Simulation summary

1. ordered Cd0.25Zn0.75Se (Pm, no. 6): PBE0@PBE calculated bandgap energy 2.79 eV [measured: Cd0.25Zn0.75Se (alloy, F-43m): band gap = 2.46 eV (film, 15 K, photoluminescence)]
2. Hf2 O8 Si1 Ti1 (I-4m2, no. 119), -1.2% uniaxial strain along [110]: GLLB-SC calculated bandgap energy 6.40 eV